Calculated properties

compound  space group  case  theory  remark  result  lab value
Co₆AsP  #5  -0.5% biaxial strain parallel to (010)  PET-OMat-S (machine-learned potential)  -  volume per atom 11.3 Å³/atom  -
Na₂AgAl₃O₆  #12  C2/m-ordered, unlike-pair fraction 56%  r2SCANh  -  calculated bandgap energy 3.76 eV  -
MgZnF₄  #65  shear strain of +3% between the [010] and [001] directions  GGA-PBE  without LO-TO splitting  ω_max(Γ) 492 cm^-1  -
fluorite zirconium oxide  -  -  GGA-PBEsol  -  harmonic average of the effective mass of holes over crystal directions 0.703 m_0  -
niobium monophosphide  #109  +1.5% equibiaxial strain in (100), other strain components zero  GGA-PBEsol  without LO-TO splitting  ω_max(Γ) 377 cm^-1  unstrained NbP (non-centrosymmetric body-centred tetragonal (NbAs type), I41md): highest zone-centre phonon 389.2 cm⁻¹ (single crystal, 300 K, polarized micro-Raman)
Ta₃NbRu₄  #139  -  GGA-PBEsol  -  electronic density of states near the Fermi level (within about 0.2 eV) 0.835 states/eV per atom  -
L21 Ni₂MnGa  -  -  GGA-PBE  -  E_f -0.28 eV atom⁻¹  formation enthalpy -119 kJ/mol (give or take 0.04, by high-temperature direct reaction calorimetry)
SnGe₃Br₈  #187  -  PET-OMat-S (machine-learned potential)  doubtful: it includes the strain energy of another functional's geometry  E_f -0.66 eV atom⁻¹  -